{"compound": "TiO2-II", "space_group": "Pbcn", "system": "+2.4% biaxial strain in the (010) plane, other dimensions held", "method": "GFN1-xTB (tight binding)", "calculated band gap [eV]": 1.98, "measured": "TiO2 (Pbcn): optical gap = 3.18 eV (nanostructure, roughly, taken as an indirect gap, at an unstated temperature, by EELS and diffuse reflectance, on a nanocrystalline powder)"}
{"compound": "GaAl2B3N6", "space_group": "P3m1", "method": "r²SCAN", "remark": "doubtful", "mean electron effective mass [m_e]": 0.59}
{"compound": "HfN₃NbTa", "space_group": "I4mm, #107", "method": "PET-OMat-S (machine-learned potential)", "remark": "without LO-TO splitting", "highest zone-center phonon frequency [cm-1]": 595}
{"compound": "MoSeTe", "space_group": "P-3m1, #164", "method": "LDA", "calculated band gap [eV]": 0.29}
{"compound": "SeTeW", "space_group": "P-6m2, #187", "method": "vdW-DF2", "formation energy [eV/atom]": -0.08}
{"compound": "beryllium sulfate", "space_group": "F-43m, #216", "method": "r²SCAN", "remark": "doubtful", "hole mass (harmonic mean over directions) [m_e]": 1.745}
{"compound": "O₆PbSnTi₂", "space_group": "P4/mmm, #123", "system": "pressure: 1.5 GPa", "method": "mBJ", "calculated band gap [eV]": 1.56}
{"compound": "Cu₂GePbS₄", "space_group": "I-4, #82", "method": "HSE", "calculated smallest direct gap [eV]": 2.055, "measured": "Cu2GePbS4 (P31): smallest direct gap = 1.78 eV (powder, diffuse reflectance)"}
{"compound": "ordered BaHf₀.₅Zr₀.₅O₃", "space_group": "P4/mmm, #123", "method": "HSE06@PBE", "calculated smallest direct gap [eV]": 5.384}
{"compound": "NiRu₃", "space_group": "Immm, #71", "system": "pressure: 1.5 GPa", "method": "LDA", "density of states within about 0.2 eV of the Fermi level [states/eV per atom]": 1.108, "mean Fermi velocity [10⁵ m/s]": 3.484}
{"compound": "ordered In₀.₇₅Al₀.₂₅N", "space_group": "R3m, #160", "method": "CHGNet 0.3.0 (machine-learned potential)", "shear modulus (Hill average) [GPa]": 22.46, "Young's modulus (Hill average) [GPa]": 63.36, "elastic constant C11 [GPa]": 162.5, "elastic constant C12 [GPa]": 84.20, "elastic constant C13 [GPa]": 91.45, "elastic constant C33 [GPa]": 217.6}
{"compound": "MoReS₂Se₂", "space_group": "P3m1, #156", "method": "GGA-PBE", "density of states within about 0.2 eV of the Fermi level [states/eV per atom]": 0.471}
{"compound": "SSeW", "space_group": "P-6m2, #187", "method": "rVV10", "volume [Å³/atom]": 19.9}
{"compound": "BiCuLiRh", "space_group": "F-43m, #216", "system": "keeping the LiRhPdBi lattice", "method": "PW91", "density of states within about 0.2 eV of the Fermi level [states/eV per atom]": 0.620, "mean Fermi velocity [10⁵ m/s]": 4.896}
{"compound": "Al₂NP", "space_group": "Pmc2₁, #26", "method": "GGA-PBE", "volume [Å³/atom]": 15.0}
{"compound": "antimony triselenide", "system": "sheet, +4% uniaxial strain along the shortest lattice vector", "method": "GGA-PBEsol", "mean electron effective mass [m_e]": 0.11}
{"compound": "ordered Ga₀.₈Al₀.₂P", "space_group": "Imm2, #44", "system": "biaxially strained by -1% in the (010) plane", "method": "GFN1-xTB (tight binding)", "volume [Å³/atom]": 22.0}
{"compound": "SrHfO3", "space_group": "Pnma", "method": "PET-OMat-S (machine-learned potential)", "volume [Å³/atom]": 13.9}
{"compound": "tantalum disulfide", "system": "sheet", "method": "WC", "lowest optical phonon at the zone centre (negative if imaginary) [cm⁻¹]": 222.0}
{"compound": "ordered Sn₀.₅Ge₀.₅O₂", "space_group": "Cmmm, #65", "system": "biaxially strained by -2% in the (001) plane", "method": "PBEsol+D3(BJ)", "lowest optical phonon at the zone centre (negative if imaginary) [cm⁻¹]": -39.11}
{"compound": "InAuN2", "space_group": "R-3m", "method": "GGA-PBEsol", "volume [Å³/atom]": 12.4}
{"compound": "BN₅Sc₃Y", "space_group": "R3m, #160", "method": "GGA-PBE", "formation energy [eV/atom]": -1.05}
{"compound": "ordered Ba₀.₇₅Sr₀.₂₅Si₂", "space_group": "R32, #155", "system": "biaxially strained by +0.8% in the (11-20) plane", "method": "PET-OMat-S (machine-learned potential)", "volume [Å³/atom]": 25.6}
{"compound": "AuCu₃Sn₄", "space_group": "P2/m, #10", "system": "biaxially strained by +1.6% in the (001) plane", "method": "GGA-PBE", "volume [Å³/atom]": 20.8}
{"compound": "Bi₂Ga₂InP", "space_group": "I-4m2, #119", "system": "uniaxial strain ∥ [100]: -1%", "method": "SevenNet-0 (machine-learned potential)", "energy relative to the unstrained cell [meV/atom]": 0.103, "uniaxial stress, positive in tension [GPa]": -0.108}
{"compound": "InNa₂Tl", "space_group": "F-43m, #216", "method": "GGA-PBE", "lowest optical phonon at the zone centre (negative if imaginary) [cm⁻¹]": 72.24}
{"compound": "boron nitride", "space_group": "P-6m2, #187", "system": "biaxially strained by +2% in the (0001) plane", "method": "r²SCAN+rVV10", "lowest optical phonon at the zone centre (negative if imaginary) [cm⁻¹]": 57.59}
{"compound": "MoS₂Te₂V", "space_group": "P3m1, #156", "method": "LDA", "remark": "doubtful: it includes the strain energy of another functional's geometry", "formation energy [eV/atom]": -0.66}
{"compound": "rock-salt titanium nitride", "space_group": "Fm-3m, #225", "method": "MACE-MPA-0 (machine-learned potential)", "shear modulus (Hill average) [GPa]": 163.9, "Young's modulus (Hill average) [GPa]": 401.4, "elastic constant C11 [GPa]": 542.7, "elastic constant C12 [GPa]": 92.24, "elastic constant C44 [GPa]": 132.3, "Poisson's ratio (Hill average)": 0.224, "measured": "shear modulus = 176.2 GPa, Young's modulus = 440 GPa, C11 = 631 GPa (cubic), C12 = 165 GPa (cubic), C44 = 163 GPa (cubic), Poisson's ratio = 0.19 (polycrystal, 298 K)"}
{"compound": "Mo₃N₄Zr", "space_group": "P2/m, #10", "method": "WC", "density of states within about 0.2 eV of the Fermi level [states/eV per atom]": 0.435}
{"compound": "KNiO₉P₃", "space_group": "R3, #146", "system": "biaxially strained by +1.5% in the (11-20) plane", "method": "GGA-PBE", "net magnetic moment [μB/atom]": 0.14}
{"compound": "ScLuO3", "space_group": "I4/mcm", "method": "GGA-PBE", "formation energy [eV/atom]": -2.81}